DFT results

| compound | space group | case | theory | remark | result | measured |
|---|---|---|---|---|---|---|
| Ta₃Mo₅ | Imm2 | - | DFT (PBEsol) | - | volume 16.1 Å3/atom | - |
| La₃NbO₇ | Cmcm | sheared by +2.4% between the [001] and [100] axes | hybrid DFT (HSE06) | - | computed Eg 4.46 eV | unstrained La3NbO7 (phase not stated): band gap 3.9 eV (powder) |
| RhNi₂Cu₂Al₅ | P4mm | - | DFT (PBEsol) | - | lowest zone-center optical phonon frequency (negative if imaginary) 84.47 cm⁻¹ | - |
| Ca₆AlFeO₂ | Fm3̄m | - | DFT (PBEsol) | - | formation energy per atom -1.05 eV atom⁻¹ | - |
| LaTa₂Fe₃ | P4/mmm | ↑↓↑↓ spin stacking of (110) planes | BEEF-vdW | - | density of electronic states g(E) within roughly 0.4 eV on either side of the Fermi level 0.854 states/eV per atom; maximum spin magnetic moment on a single atom 0.000 μ_B | - |
| MgCu2-type ScNi₂ | - | - | DFT (PBEsol) | - | density of electronic states g(E) within roughly 0.2 eV on either side of the Fermi level 0.714 states/eV per atom | - |
| NaTaI₆ | C2/m | under biaxial strain of +2% in the (010) plane, other dimensions fixed | GLLB-SC | - | computed direct band gap 1.970 eV | - |
| Nb7Mo | I4/mmm | - | DFT (r2SCAN) | - | C33 266.5 GPa; C44 6.59 GPa; isotropic Poisson ratio (VRH) 0.460 | - |
| 2H-WTe₂ | - | +0.75% uniaxial strain parallel to [112̄0] | MN12-SX | - | computed direct band gap 1.312 eV; median of the energy distribution of optical transitions 3.981 eV | - |
| MoCr₃Al₂C₂ | P3m1 | - | r2SCAN+rVV10 | - | computed Eg 0.00 eV | - |
| C₁₄H₁₀N₂ | P2₁/c | P = 0.5 GPa | r2SCAN+D4 | - | volume 8.7 Å3/atom | C14H10N2 (P21/c) at ambient pressure: volume 9.51 Å³/atom (296 K, diffraction) |
| Ba₄N₂HCl | R3̄m | - | evGW0@r2SCAN | - | computed Eg 1.91 eV | - |
| Ca₃Y | Cmmm | - | WC | - | volume 36.3 Å3/atom | - |
| CrRh₄NiAl₂ | P4/mmm | - | BEEF-vdW | - | density of electronic states g(E) within roughly 0.2 eV on either side of the Fermi level 1.093 states/eV per atom; spin polarization near the Fermi level -20.97 %; maximum spin magnetic moment on a single atom 2.403 μ_B | - |
| chalcopyrite MgSiP₂ | - | -1.5% uniaxial strain parallel to [110] | DFT (PBEsol) | - | volume 20.6 Å3/atom | unstrained MgSiP2 (I-42d): volume 20.65 Å³/atom (diffraction) |
| Ca₂SnO₄ | Pbam | +1.5% (010) biaxial strain | hybrid DFT (HSE06) | - | unit-cell parameter a 5.833 angstrom; b-axis length 9.616 angstrom; c 3.315 angstrom; theoretical density 4.695 g/cm3; mean nearest-neighbour (NN) spacing 2.160 angstrom; distance from oxygen to the closest atom in its first coordination shell 2.018 angstrom | Ca2SnO4 (orthorhombic Pb2PtO4-type, Pbam): a = 5.75, b = 9.699, c = 3.266 Å (powder XRD, on the paper's own axes) |
| LaScSb | I4/mmm | - | r2SCAN+SOC | - | density of electronic states g(E) within roughly 0.2 eV on either side of the Fermi level 1.281 states/eV per atom | - |
| MgPt4Zn3 | I4/mmm | +1.2% biaxial strain in the (100) plane | DFT (PBEsol) | - | density of electronic states g(E) within roughly 0.2 eV on either side of the Fermi level 0.233 states/eV per atom; E_strained − E_unstrained 2.734 meV per atom; avg. in-plane stress (+ = tension) 2.492 GPa | - |
| Ni₃AuSn₂ | P6₃/mmc | -0.75% (0001) biaxial strain | MACE-MPA-0 (machine-learned potential) | - | E_strained − E_unstrained 1.502 meV per atom; avg. in-plane stress (+ = tension) -1.931 GPa | - |
| Lu2S3 | Fddd | - | DFT (r2SCAN) | - | volume 24.1 Å3/atom | - |
| VBO3 | R-3 | - | MACE-MPA-0 (machine-learned potential) | not the ground state | volume 9.4 Å3/atom | VBO3 (R-3c): volume 8.64 Å³/atom (diffraction) |
| Be₃HgTe₄ | P4̄3m | - | DFT (PBEsol) | - | bulk modulus B0 55 GPa | - |
| TiSiO₄ | P2₁ | lattice parameters set to SiGeO₄ values | hybrid DFT (HSE06) | - | computed Eg 5.52 eV | - |
| MnIrCoPb | F4̄3m | - | DFT (PBEsol) | - | volume 15.0 Å3/atom | - |